Computed values

Task: estimate the MACE-MPA-0 (machine-learned potential) result for monoclinic ordered Mg0.25Cd0.25Zn0.5Te (space group Cm).
Answer: volume 32.8 Å³ per atom

Task: estimate the GGA-PBEsol result for Pb6SSe2Te3 (space group C2/m).
Answer: volume 30.3 Å³ per atom

Task: estimate the GGA-PBE result for hexagonal Ni12 P7 Tm2 (space group P-6).
Answer: volume 12.2 Å³ per atom

Q: What does AM05 give for orthorhombic Pt1 Sn4 (space group Ccce) (+1.5% equibiaxial strain in (001))?
A: The volume is 23.8 Å³ per atom.
Experimentally, unstrained Pt1 Sn4 (Ccce) has a volume of 23.39 Å³/atom (diffraction).